DFT results

Task: estimate the r2SCAN meta-GGA result for monoclinic As3CdGeIn2Sb [Cm] (ε_[010] = -0.75%, uniaxial).
Answer: lattice constant a 8.711 Å, unit-cell parameter b 8.652 Å, length of lattice vector c 7.389 Å, ρ_calc 5.578 g/cm³, average nearest-neighbor distance 2.547 Å and shortest Sb–neighbor distance in the first coordination shell 2.628 Å

Task: estimate the r2SCAN meta-GGA result for Li2LaYTe4 [P2/m].
Answer: lattice constant a 7.549 Å, unit-cell parameter b 4.457 Å, length of lattice vector c 7.726 Å, ρ_calc 5.109 g/cm³, average nearest-neighbor distance 3.086 Å and angle between the a and c axes of the conventional cell 109.9 °

Task: estimate the r2SCAN meta-GGA result for hexagonal AlCOSc [P63mc] (ε_[1-100] = +0.8%, uniaxial).
Answer: lattice constant a 3.266 Å, length of lattice vector c 10.18 Å, ρ_calc 3.547 g/cm³, average nearest-neighbor distance 1.950 Å, shortest C–neighbor distance in the first coordination shell 2.039 Å and first-shell C bond distance (max.) 2.048 Å

Task: estimate the r2SCAN meta-GGA result for LaYSeS [R3m].
Answer: lattice constant a 4.080 Å, length of lattice vector c 20.56 Å, ρ_calc 5.695 g/cm³ and average nearest-neighbor distance 2.831 Å

Q: What does GGA-PBEsol give for tetragonal AsFe5Si [P4/mmm]?
A: The lattice constant a is 3.704 Å, the length of lattice vector c is 6.062 Å, the ρ_calc is 7.632 g/cm³, the average nearest-neighbor distance is 2.381 Å, the shortest Si–neighbor distance in the first coordination shell is 2.423 Å and the first-shell Si bond distance (max.) is 2.619 Å.

Q: What does r2SCAN meta-GGA give for tetragonal AgLuO2Y [I4mm]?
A: The lattice constant a is 3.863 Å, the length of lattice vector c is 11.76 Å, the ρ_calc is 7.644 g/cm³ and the average nearest-neighbor distance is 2.416 Å.

Task: estimate the r2SCAN meta-GGA result for orthorhombic Cd2MgTe3 [Cmc21] (ε_[001] = -1.5%, uniaxial).
Answer: lattice constant a 13.89 Å, unit-cell parameter b 8.020 Å, length of lattice vector c 7.445 Å, ρ_calc 5.061 g/cm³, average nearest-neighbor distance 2.804 Å and shortest Mg–neighbor distance in the first coordination shell 2.785 Å

Task: estimate the r2SCAN meta-GGA result for cubic AlCoNbNi [F-43m] (at p = 6 GPa).
Answer: lattice constant a 5.903 Å, ρ_calc 7.672 g/cm³, average nearest-neighbor distance 2.556 Å, shortest Al–neighbor distance in the first coordination shell 2.556 Å, first-shell Al bond distance (max.) 2.556 Å and ΔV/V -2.974 %

Task: estimate the r2SCAN meta-GGA result for ilmenite CoMnO3.
Answer: lattice constant a 4.903 Å, length of lattice vector c 13.64 Å, ρ_calc 5.679 g/cm³ and average nearest-neighbor distance 1.898 Å
Experiment gives CoMnO3 (R-3) a = 4.933, c = 13.71 Å (ilmenite, 298 K).

Q: What does HSE06+D3 give for monoclinic BrSeV [P21/m] (at p = 4 GPa)?
A: The lattice constant a is 5.834 Å, the unit-cell parameter b is 3.570 Å, the length of lattice vector c is 6.014 Å, the ρ_calc is 5.563 g/cm³, the average nearest-neighbor distance is 2.455 Å and the shortest Se–neighbor distance in the first coordination shell is 2.381 Å.

Q: What does r2SCAN meta-GGA give for rhombohedral Mg2Pb3S5 [R-3m] (ε_[1-100] = -2%, uniaxial)?
A: The lattice constant a is 3.926 Å, the length of lattice vector c is 50.47 Å, the ρ_calc is 6.059 g/cm³, the average nearest-neighbor distance is 2.784 Å, the shortest S–neighbor distance in the first coordination shell is 2.638 Å and the first-shell S bond distance (max.) is 2.968 Å.

Task: estimate the r2SCAN meta-GGA result for orthorhombic N3WY [Pmc21].
Answer: lattice constant a 3.575 Å, unit-cell parameter b 5.961 Å, length of lattice vector c 6.075 Å, ρ_calc 8.075 g/cm³ and average nearest-neighbor distance 1.944 Å

Task: estimate the r2SCAN+rVV10 result for monoclinic Mo2S5SeSn [Cm] (-1% (001) biaxial strain).
Answer: lattice constant a 13.62 Å, unit-cell parameter b 3.308 Å, length of lattice vector c 8.756 Å, ρ_calc 4.941 g/cm³, average nearest-neighbor distance 2.456 Å and shortest Mo–neighbor distance in the first coordination shell 2.370 Å

Task: estimate the r2SCAN meta-GGA result for monoclinic AsBiLa3Sb [C2/c] (at p = 2 GPa).
Answer: lattice constant a 7.870 Å, unit-cell parameter b 13.59 Å, length of lattice vector c 7.819 Å, ρ_calc 6.924 g/cm³, average nearest-neighbor distance 3.146 Å and shortest Bi–neighbor distance in the first coordination shell 3.218 Å

Task: estimate the r2SCAN meta-GGA result for LaPd2As2 [Fmmm].
Answer: lattice constant a 6.120 Å, unit-cell parameter b 6.127 Å, length of lattice vector c 10.44 Å, ρ_calc 8.511 g/cm³, average nearest-neighbor distance 2.688 Å and mean separation ⟨d⟩ between palladium and its 4 closest neighbors 2.553 Å

Q: What does r2SCAN meta-GGA give for monoclinic Ba2PdSr3 [C2/m]?
A: The lattice constant a is 7.531 Å, the unit-cell parameter b is 22.54 Å, the length of lattice vector c is 4.508 Å, the ρ_calc is 3.488 g/cm³, the average nearest-neighbor distance is 3.492 Å and the mean separation ⟨d⟩ between palladium and its 6 closest neighbors is 3.038 Å.

Q: What does r2SCAN meta-GGA give for tetragonal BHf5N4 [I4/m] (at p = 6 GPa)?
A: The lattice constant a is 7.207 Å, the length of lattice vector c is 4.532 Å, the ρ_calc is 13.54 g/cm³, the average nearest-neighbor distance is 2.253 Å, the shortest N–neighbor distance in the first coordination shell is 2.250 Å and the first-shell N bond distance (max.) is 2.296 Å.

Q: What does r2SCAN meta-GGA give for CdHg3ZnS5 [Imm2] (at 2 GPa)?
A: The lattice constant a is 4.042 Å, the unit-cell parameter b is 4.042 Å, the length of lattice vector c is 29.08 Å, the ρ_calc is 6.569 g/cm³, the average nearest-neighbor distance is 2.471 Å and the S-site bond length averaged over the 4 nearest neighbours is 2.492 Å.

Q: What does r2SCAN meta-GGA give for trigonal Cu2HfP2 [P-3m1]?
A: The lattice constant a is 3.781 Å, the length of lattice vector c is 6.135 Å, the ρ_calc is 8.033 g/cm³ and the average nearest-neighbor distance is 2.371 Å.
Experiment gives it a = 3.799, c = 6.16 Å (powder).

Q: What does r2SCAN meta-GGA give for triclinic AuInTe2 [P1] (+1.6% (001) biaxial strain)?
A: The lattice constant a is 4.773 Å, the unit-cell parameter b is 7.551 Å, the length of lattice vector c is 7.513 Å, the ρ_calc is 7.086 g/cm³, the average nearest-neighbor distance is 2.694 Å and the shortest In–neighbor distance in the first coordination shell is 2.827 Å.

Q: What does r2SCAN meta-GGA give for trigonal Hg3SSe2 [P3m1] (ε_[11-20] = -1.6%, uniaxial)?
A: The lattice constant a is 4.322 Å, the length of lattice vector c is 21.24 Å, the ρ_calc is 7.753 g/cm³, the average nearest-neighbor distance is 2.625 Å, the shortest Hg–neighbor distance in the first coordination shell is 2.567 Å and the first-shell Hg bond distance (max.) is 2.691 Å.

Task: estimate the r2SCAN meta-GGA result for PtS [P42/mmc].
Answer: lattice constant a 3.496 Å, length of lattice vector c 6.111 Å, ρ_calc 10.10 g/cm³, average nearest-neighbor distance 2.321 Å, shortest Pt–neighbor distance in the first coordination shell 2.321 Å and first-shell Pt bond distance (max.) 2.321 Å
Experiment gives it a = 3.47, c = 6.11 Å (X-ray powder diffraction) and a density of 10.254 g/cm³ (cooperite, 298 K, X-ray diffraction).

Q: What does r2SCAN meta-GGA give for Ni2B [C2/m]?
A: The lattice constant a is 7.665 Å, the unit-cell parameter b is 2.953 Å, the length of lattice vector c is 5.575 Å, the ρ_calc is 8.123 g/cm³, the average nearest-neighbor distance is 1.986 Å and the angle between the a and c axes of the conventional cell is 123.8 °.
As measured, Ni2B (CuAl2 type, I4/mcm) has a density of 7.9 g/cm³.

Q: What does r2SCAN meta-GGA give for Zr2Pt2GeSn [R3m]?
A: The lattice constant a is 4.437 Å, the length of lattice vector c is 21.77 Å, the ρ_calc is 10.25 g/cm³, the average nearest-neighbor distance is 2.676 Å and the mean separation ⟨d⟩ between germanium and its 4 closest neighbors is 2.699 Å.

Task: estimate the r2SCAN meta-GGA result for monoclinic Ba2Ge3Rh2Si3 [C2] (ε_[001] = -1.5%, uniaxial).
Answer: lattice constant a 6.275 Å, unit-cell parameter b 10.44 Å, length of lattice vector c 6.171 Å, ρ_calc 6.433 g/cm³, average nearest-neighbor distance 2.623 Å and shortest Si–neighbor distance in the first coordination shell 2.388 Å

Task: estimate the r2SCAN meta-GGA result for TaNbPt2 [C2/m] (+2.4% biaxial strain in the (001) plane).
Answer: lattice constant a 9.488 Å, unit-cell parameter b 5.711 Å, length of lattice vector c 6.837 Å, ρ_calc 16.51 g/cm³, average nearest-neighbor distance 2.823 Å and shortest Pt–neighbor distance in the first coordination shell 2.818 Å

Task: estimate the r2SCAN meta-GGA result for orthorhombic Li3Se2TaTe2 [Cmm2] (ε_[010] = -0.75%, uniaxial).
Answer: lattice constant a 8.825 Å, unit-cell parameter b 9.387 Å, length of lattice vector c 6.447 Å, ρ_calc 3.824 g/cm³, average nearest-neighbor distance 2.529 Å and shortest Li–neighbor distance in the first coordination shell 2.592 Å

Q: What does r2SCAN meta-GGA give for rhombohedral Al4As4InP [R3m] (ε_[0001] = +1.5%, uniaxial)?
A: The lattice constant a is 4.031 Å, the length of lattice vector c is 50.39 Å, the ρ_calc is 3.888 g/cm³, the average nearest-neighbor distance is 2.461 Å, the shortest P–neighbor distance in the first coordination shell is 2.396 Å and the first-shell P bond distance (max.) is 2.444 Å.

Task: estimate the r2SCAN meta-GGA result for tetragonal Al2As3Ga [I-4m2] (at p = 3 GPa).
Answer: lattice constant a 3.967 Å, length of lattice vector c 16.78 Å, ρ_calc 4.381 g/cm³, average nearest-neighbor distance 2.426 Å, shortest Ga–neighbor distance in the first coordination shell 2.429 Å and first-shell Ga bond distance (max.) 2.429 Å

Task: estimate the r2SCAN meta-GGA result for orthorhombic B2GaInN4 [Amm2].
Answer: lattice constant a 2.874 Å, unit-cell parameter b 5.810 Å, length of lattice vector c 8.879 Å, ρ_calc 5.872 g/cm³, average nearest-neighbor distance 1.727 Å and shortest B–neighbor distance in the first coordination shell 1.576 Å

Task: estimate the r2SCAN meta-GGA result for SiO2 [C2221].
Answer: lattice constant a 4.937 Å, unit-cell parameter b 8.820 Å, length of lattice vector c 8.216 Å, ρ_calc 2.231 g/cm³, average nearest-neighbor distance 1.607 Å and shortest O–neighbor distance in the first coordination shell 1.602 Å
Experimentally, it has a = 5.034, b = 8.755, c = 8.212 Å (diffraction, on the paper's own axes) and a density of 2.26 g/cm³ (α-tridymite, natural mineral).

Task: estimate the r2SCAN meta-GGA result for VCu3 [Fm-3m].
Answer: lattice constant a 5.753 Å, ρ_calc 8.429 g/cm³ and average nearest-neighbor distance 2.491 Å